First-principles data

| formula | space group | system | experiment | theory | remark | result |
|---|---|---|---|---|---|---|
| Zn₅CdS₆ | R3 | uniaxial strain ε = +4.5% along [112̄0] | - | hybrid DFT (HSE06) | - | theoretical VBM–CBM gap 2.9 eV |
| CuSi | P6₃/mmc | - | - | DFT-LDA | - | formation energy per atom 0.4 eV per atom |
| VTi₃C₂P₂ | P6̄m2 | P6̄m2 ordering, 20% unlike pairs | - | DFT (PBEsol) | - | cell volume per atom 12 Å^3/atom |
| Heusler MnCo2Si | Fm-3m | - | saturation moment per atom 1.235 μB (polycrystal, 4.2 K, magnetisation at 70 kOe) | DFT-LDA | - | magnetization M 1.2 μB per atom |
| double perovskite NiMoBa₂O₆ | Fm3̄m | - | - | DD-PBE0 | not the ground state | magnetization M 0.2 μB per atom |
| Zr₂HfS₃Te₃ | Cm | (001)-plane biaxial strain: +1.2% | - | rev-vdW-DF2 | - | cell volume per atom 27 Å^3/atom |
| Mn₂TaSc₂ | Cmmm | - | - | hybrid DFT (HSE06) | doubtful: it relaxed to a cell whose proportions differ from the given one's by over 8% | theoretical VBM–CBM gap 0.0 eV |
| CoSn₂ (cobalt distannide) | I4/mcm | - | volume 18.42 Å³/atom (diffraction) | MACE-MPA-0 (machine-learned potential) | - | cell volume per atom 19 Å^3/atom |
| ZrCuNaTe₃ | Cmcm | - | - | N12 | - | near-Fermi-level density of states (DOS, window half-width ≈ 0.4 eV) 0.187 states/eV per atom |
| Mo₃V₄ | R3̄m | - | - | MACE-MPA-0 (machine-learned potential) | - | VRH shear modulus G 65.58 GPa; isotropic Young's modulus in the Voigt–Reuss–Hill (VRH) scheme 181.3 GPa; elastic stiffness c11 329.9 GPa; elastic stiffness c12 197.7 GPa; elastic stiffness c13 229.6 GPa; elastic stiffness c33 336.4 GPa |
| AlIn₅P₄Sb₂ | Cm | - | - | hybrid DFT (HSE06) | - | theoretical VBM–CBM gap 0.5 eV |
| Fe₃GeTe₂ (FGT) | P6₃/mmc | - | saturation moment per atom 0.7391 μB (2 K, vibrating-sample magnetometry) | DFT-LDA | - | magnetization M 1.1 μB per atom |
| SnCdAg₂S₂Se₂ | Ama2 | - | - | DFT (PBEsol) | - | cell volume per atom 26 Å^3/atom |
| Ga2Al2P3Sb | Cm | - | - | MACE-MPA-0+D3(BJ) (machine-learned potential) | - | elastic-constant Debye temperature TD 370.6 K |
| InAl7As7Bi | Cm | - | - | DFT (r2SCAN) | - | cell volume per atom 24 Å^3/atom |
| V₂TaSi₆ | C222 | 5 GPa | - | DFT (r2SCAN) | - | cell parameter a 4.611 Å; lattice constant b 7.916 Å; unit-cell edge length c 6.358 Å; volumetric mass density 6.458 g/cm3; nearest-neighbor distance averaged over all atoms 2.469 Å; shortest Ta nearest-neighbour distance 2.566 Å |
| PbGeSi3 | Imm2 | on the lattice of SnGeSi3 | - | hybrid DFT (HSE06) | - | theoretical lowest direct band-gap energy E_dir 0.848 eV |
| C₆H₁₆O₁₄ | P1̄ | 4 GPa | C6H16O14 (P-1) at ambient pressure: volume 7.50 Å³/atom (295 K, diffraction) | MACE-MPA-0+D3(BJ) (machine-learned potential) | - | cell volume per atom 7 Å^3/atom |
| ordered In₀.₅Ga₀.₅S₀.₂₅Te₀.₇₅ | P3m1 | - | - | PBEsol+SOC | - | theoretical VBM–CBM gap 0.2 eV |
| Al₂Se₅ | C2/m | - | - | M05-2X | - | theoretical lowest direct band-gap energy E_dir 4.497 eV |
| Ga₃S₄ | C2/m | - | - | DFT (PBEsol) | - | frequency of the lowest Γ-point optical mode (negative values denote imaginary frequencies) 60.71 cm^-1 |
| Mn₂NiCo | P6̄m2 | lattice parameters set to CoNiPt₂ values | - | hybrid DFT (HSE06) | - | near-Fermi-level density of states (DOS, window half-width ≈ 0.2 eV) 0.396 states/eV per atom; spin polarization around the Fermi energy -33.59 %; maximum spin magnetic moment on a single atom 4.150 μB |
| C₄H₆Te₄ | P2₁/c | - | - | rVV10 | - | near-Fermi-level density of states (DOS, window half-width ≈ 0.4 eV) 0.136 states/eV per atom |
| ordered MgSb₀.₅As₁.₅ | Cmc2₁ | 1.5 GPa | - | DFT (PBEsol) | - | theoretical VBM–CBM gap 0.5 eV |